Simulation summary

We ran rVV10 on PtS3SeW in P3m1 and found that its density of electronic states g(E) within roughly 0.2 eV on either side of the Fermi level is 0.182 states/eV per atom, its G_VRH is 30.26 GPa, its E_VRH is 75.46 GPa, its elastic modulus C11 is 155.3 GPa, its elastic modulus C12 is 38.86 GPa and its elastic modulus C13 is 25.90 GPa. When Se2Te2WZr in P-3m1 is calculated with DFT (LDA), the density of electronic states g(E) within roughly 0.2 eV on either side of the Fermi level is 0.519 states/eV per atom. We ran r2SCAN+D3(BJ) on KNaZnCdBiSb in P3m1 (remark: doubtful: it includes the strain energy of another functional's geometry) and found that its heat of formation is -0.37 eV atom⁻¹. We ran DFT-PBEsol on Cl6Hf2Li in P-31m (at 0.5 gigapascals) and found that its density of electronic states g(E) within roughly 0.2 eV on either side of the Fermi level is 0.754 states/eV per atom. When CoCu8 in I4/mmm is calculated with PET-OMat-S (machine-learned potential), the elastic modulus C44 is 82.35 GPa, the Poisson's ratio νH in the Hill approximation is 0.339, the longitudinal wave velocity of the polycrystalline aggregate is 4.927 km/s, the polycrystalline transverse sound velocity is 2.430 km/s and the θD from elastic constants is 357.9 K. When GeIn2Se4Sn in P2/m is calculated with DFT-PBEsol, the computed band-gap energy is 0.00 eV. When IrV5 in Cmmm is calculated with DFT-r2SCAN, the density of electronic states g(E) within roughly 0.2 eV on either side of the Fermi level is 0.736 states/eV per atom. When Ag3AlS4 in I-42m is calculated with HSE03, the computed band-gap energy is 0.00 eV. In experiments on C10H2I2O2S2 (P21/c) at ambient pressure, the volume is 16.37 Å³/atom (93 K, diffraction). When C10H2I2O2S2 in P21/c (at 1.5 GPa) is calculated with rVV10, the cell volume per atom is 14.7 A^3/atom. We ran DFT-PBEsol on Al2Ba3O6 in I4/mmm (remark: doubtful) and found that its electron effective mass is 1.06 mₑ. We ran DFT-HSE06 on RuV10 in C2/m (under biaxial strain of +2% in the (001) plane) and found that its density of electronic states g(E) within roughly 0.4 eV on either side of the Fermi level is 0.879 states/eV per atom, its strain energy is 5.176 meV atom⁻¹ and its ⟨σ∥⟩ (tension positive) is 3.053 GPa. When C2MoTi2 in P-6m2 is calculated with DFT (LDA), the density of electronic states g(E) within roughly 0.2 eV on either side of the Fermi level is 0.441 states/eV per atom.